PBEsol gives Mg4Y5Zn in P4/mmm a formation energy from the elements of -0.15 eV per atom.

LDA predicts that a (001) film of Au4Ag3In2 (about 8 Å thick (on the ordered crystal's own axes), with Cu for the outermost Ag) has a DOS near E_F (about ±0.2 eV) of 0.288 states/eV per atom.

r2SCAN predicts that CaB2C2 in I4/mcm, tetragonal has a cell parameter a of 5.345 Å and a c-axis lattice parameter of 7.392 Å. When CaB2C2 (I4/mcm) is measured, a = 5.373, c = 7.415 Å (X-ray powder diffraction).

PBEsol predicts that Al at the Ga position (AlGa) (site 2 of 3) in Sr2Au3Ga4Sb in C222, orthorhombic (1 of 12 replaced) (remark: doubtful: the k-mesh, or the interpolation on it, may be too coarse) has a cell parameter a of 6.272 Å and a b-axis lattice constant of 6.315 Å.

r2SCAN predicts that Sc2InS(11-20) surface in R3m, rhombohedral (7.0 Å thick film) has a DOS near E_F (about ±0.2 eV) of 0.766 states/eV per atom.

r2SCAN predicts that CoPtNi2Al2(110) surface in P4mm, tetragonal (4.0 Å thick film) has a magnetic moment of 0.36 μB/atom.

r²SCAN+rVV10 predicts that CsMnInCl6 in P312, trigonal (remark: doubtful: it includes the strain energy of another functional's geometry) has a formation energy from the elements of -1.76 eV per atom.

r2SCAN predicts that ZnSnO3 in C2, monoclinic has an electron effective mass m* of 0.26 mₑ.

r2SCAN predicts that Y substituting for Ba in NaBa4B3N6 in Im-3m (1 in 16) has a cell parameter a of 7.861 Å, a mean distance between the dopant and its 6 nearest neighbours of 2.479 Å and a change in cell volume per atom of -1.978 %.

PET-OMat-S (machine-learned potential) predicts that a neutral vacancy on the Sr sublattice (VSr) (11-fold site) in Sr3Sn4Sb in I4/mcm, tetragonal (pure-element reservoirs, 32-atom supercell) has a formation energy E_f of 2.79 eV.

r2SCAN predicts that BaSr2SnO in P4/mmm, tetragonal has an incompressibility of 46 GPa.

HSE06 gives a neutral Al-on-Ag antisite defect (AlAg) (site 1 of 2) in Ag4Al3 in R3, rhombohedral (Ag-rich limit, 28-atom supercell) (remark: doubtful: it includes the strain energy of another functional's geometry) a formation energy E_f of 0.31 eV.

LDA predicts that Zr2PtGe(010) surface in P2_1/m, monoclinic (5.9 Å thick film) has a work function Φ of 3.64 eV.

HSE06 gives Pt8Al(100) surface in I4/mmm, tetragonal (16.5 Å thick film) a work function Φ of 5.05 eV.

mBJ predicts that Li5CuO4 in C2/m, monoclinic has a median ħω of optical transitions of 4.902 eV.

N12 gives a neutral vacancy on the Lu sublattice (VLu) in LuF3 in Pm-3m, cubic (Lu-rich limit, 32-atom supercell) (remark: doubtful: it includes the strain energy of another functional's geometry) a formation energy E_f of 20.19 eV.

r2SCAN gives Al at the Sn position (AlSn) in half-Heusler TaCoSn (1 of 8 replaced) (remark: doubtful: the moment doesn't fit the electron count, so bands are partly filled on this k-mesh) a net spin magnetic moment per cell of 0.778 μ_B and a largest local magnetic moment (spin contribution) of 0.113 μ_B.

LAK gives a neutral Zr vacancy (8-fold site) in Zr10Ga3Sb3 in P-62m (32-atom cell) a DOS near E_F (about ±0.4 eV) of 0.582 states/eV per atom.

r2SCAN predicts that Mg at the Ta position (MgTa) in L12 TaRh3 in Pm-3m, cubic (1 of 8 replaced) has a substitution energy of 1.45 eV.

HSE06 gives GdPd2Si(100) surface in Pnma, orthorhombic (3.7 Å thick film) (remark: doubtful: it includes the strain energy of another functional's geometry) a surface energy γ of 1.57 J m-2.

PBEsol predicts that As at the Se position (AsSe) in a sheet of BiSeBr (1 of 12 replaced) has a computed largest E_g near the Fermi energy of 1.288 eV and a computed E_LUMO − E_HOMO of 0.129 eV.

HISS gives ZrAuCu in P-6m2, hexagonal a computed band-gap energy of 0.00 eV.

MACE-MPA-0 (machine-learned potential) gives a neutral O interstitial (O_i) in Y2Ir3Zn in R-3m, rhombohedral (pure-element reservoirs, 24-atom supercell) a formation energy E_f of -1.64 eV.

r2SCAN gives ReB2-type WB2(10-10) surface in P6_3/mmc, hexagonal (7.6 Å thick film) a DOS near E_F (about ±0.2 eV) of 0.275 states/eV per atom.